DFT results

GeO2 [P41212] was studied in WC, where its formation energy equals -1.57 eV/atom. Measurements on GeO2 (phase not stated) find a formation enthalpy of -538 kJ/mol (298 K).
trigonal Al₅InSb₆ [P31m, no. 157] was studied in DFT (r2SCAN) (remark: doubtful), where its relative permittivity ε_r (electronic contribution, averaged over directions) equals 10.56 and its zero-frequency electronic refractive index (directional average) equals 3.250.
Within LAK, diamond cubic Si [Fd-3m] is found to have a volume per atom of 20.4 Å3/atom. Experiment gives it a volume of 20.02 Å³/atom (diffraction).
PbZnSe2 [P63mc] was studied in rVV10 (remark: without LO-TO splitting), where its maximum zone-center phonon frequency (no LO-TO splitting) equals 218 cm^-1.